Computed values

compound, space group, case, theory, remark, result, measured
V4FeS8, F-43m, -, HSE06, -, calculated band gap 0.00 eV, -
ScBN₂, P6̄m2, -, rev-vdW-DF2, -, density of states within about 0.2 eV of the Fermi level 0.510 states/eV per atom; mean Fermi velocity 1.731 10⁵ m/s, -
PtNi3, Cmmm, -, PBEsol, -, density of states within about 0.2 eV of the Fermi level 1.599 states/eV per atom; spin polarisation near the Fermi level -67.75 %; largest spin moment on one atom 0.755 μB, -
chromic anhydride, Ama2, -, LDA, doubtful, hole mass (harmonic mean over directions) 2.479 m_e, -
Ag₅In₃Sb₄, Pmm2, +1.6% biaxial strain in the (001) plane, revPBE, -, calculated band gap 0.00 eV, -
Na₅Cl₄Br, R3̄m, -, PBE, -, formation energy -1.82 eV/atom, -
rhombohedral Sb, R-3m, +1% uniaxial strain along [11-20], PET-OMAD-S (machine-learned potential), without LO-TO splitting, highest zone-center phonon 134 cm-1, "Sb (R-3m): highest zone-centre phonon 150 cm⁻¹ (at room temperature, by Raman spectroscopy, on crystalline antimony of 99.999% purity)"
IrRh, P4/mmm, -1.5% biaxial strain in the (001) plane, PBE, -, calculated band gap 0.00 eV, -